We ran HSE06 on the (010) surface of MnCo2 (Cmcm) (d_slab = 6.3 Å) and found that its electronic DOS in a window of about ±0.2 eV centered on the Fermi energy is 0.235 states/eV per atom, its spin polarization around the Fermi energy is -10.01 % and its highest spin magnetic moment among all atomic sites is 3.753 Bohr magnetons.
We ran GGA-PBEsol on W substituting for Te in alpha-TeO2 (P41212) (1 in 8) (remark: doubtful: differences from other cells or methods may come from unequal k-meshes, smearings or other settings) and found that its highest spin magnetic moment among all atomic sites is 0.767 Bohr magnetons.
When the (10-10) surface of Y3Rh2Au3 (P-62m) (d_slab = 6.2 Å) is calculated with GGA-PBEsol, the surface formation energy is 1.66 J/m2.
When the (110) surface of V2WRh (P4/mmm) (4.3 Å film) is calculated with LDA, the electronic DOS in a window of about ±0.2 eV centered on the Fermi energy is 1.009 states/eV per atom.
When Ni3PdAl4Pb4 (P-43m) is calculated with GGA-PBEsol, the volume is 18.9 Å³/atom.
We ran MACE-MPA-0 (machine-learned potential) on SrCa5O6 (C2/m) and found that its minimum optical phonon frequency ω_min at the Γ point (imaginary modes negative) is 144.7 cm⁻¹.
We ran DD-r2SCANH on the point defect Sb_In in spinel CdIn2O4 (Fd-3m) (substitution level 1/8) and found that its theoretical maximum gap around the Fermi energy is 1.729 eV and its theoretical energy gap between occupied and unoccupied states is 1.389 eV.
We ran HISS on the point defect Se_O (2-fold site) in CuSO3 (C2/m) (substitution level 1/18) (remark: doubtful) and found that its theoretical maximum gap around the Fermi energy is 3.123 eV.
We ran rVV10 on a sheet of BaBi2F12 (P-1) (1 layer) and found that its effective mass of electrons is 1.22 m₀.
When LaGa2SiGe (P3m1) is calculated with r²SCAN, the D_calc is 5.646 g cm⁻³, the average nearest-neighbor distance is 2.640 angstrom, the average distance from Ge to its 4 nearest neighbors is 2.571 angstrom and the average distance from Si to its 4 nearest neighbors is 2.528 angstrom.
We ran LAK on the neutral point defect Y_Mg in Mg3Y (Pm-3m) (Y-rich case, periodic cell with 32 atoms) (remark: doubtful: it includes the strain energy of another functional's geometry) and found that its energy of formation is 0.26 eV.
When the (001) surface of LaNiCu2 (P-1) (12.0 Å film) is calculated with r²SCAN, the work function is 3.89 eV.
We ran HSEsol on a two-dimensional structure of SnSSe (P2/m) (1 layer thick) and found that its electron affinity is 5.05 eV.
When the (110) surface of Zr2AuAg (P4mm) (9.8 Å film) is calculated with BEEF-vdW (remark: doubtful: it includes the strain energy of another functional's geometry), the surface formation energy is 1.49 J/m2.
We ran B3PW91 on BaCoS2O8 (C2/m) and found that its theoretical band gap is 4.40 eV.
We ran PBE0 on Na2Li4W3O12 (P-1) and found that its theoretical band gap is 7.44 eV.
We ran MACE-MPA-0+D3(BJ) (machine-learned potential) on ScTaO4 (P2/m) and found that its volume is 13.3 Å³/atom.
We ran r²SCAN on the neutral point defect V_Te in Cs2TeCl4I2 (I4/m) (36 atoms/cell) and found that its theoretical maximum gap around the Fermi energy is 1.468 eV and its theoretical energy gap between occupied and unoccupied states is 1.468 eV.
We ran rVV10 on a two-dimensional structure of TaSe2 (R-3m) (number of layers: 4) and found that its work function is 4.84 eV. When TaSe2 (P63/mmc) is measured, the work function is 5.5 eV (film, 4 layers, in-situ ultraviolet photoemission).
When ScGaIn6Al2N10 (C2) is calculated with GGA-PBEsol, the ScIn3AlN5–GaIn3AlN5 mixing energy (Imm2 endmembers as reference) is 2.502 meV/atom.
When Na2PdZnO4 (P2/m) is calculated with GGA-PBEsol, the lattice parameter a is 5.405 angstrom, the b-axis length is 3.062 angstrom, the length of lattice vector c is 5.559 angstrom, the D_calc is 5.389 g cm⁻³, the average nearest-neighbor distance is 2.119 angstrom and the cell angle beta (conventional cell) is 109.3 degrees.
We ran HSE06 on the (0001) surface of SnTe2 (P-3m1) (11.4 Å film) (remark: doubtful: it includes the strain energy of another functional's geometry) and found that its surface formation energy is 0.00 J/m2.
When the neutral point defect V_Y (site 2 of 2) in Y8InSn5 (I-4) (28 atoms/cell) is calculated with GGA-PBEsol, the electronic DOS in a window of about ±0.4 eV centered on the Fermi energy is 0.701 states/eV per atom.
We ran SCAN on Ti3NbAl12 (Im-3m) (remark: doubtful: it includes the strain energy of another functional's geometry) and found that its E_form is -0.38 eV atom⁻¹.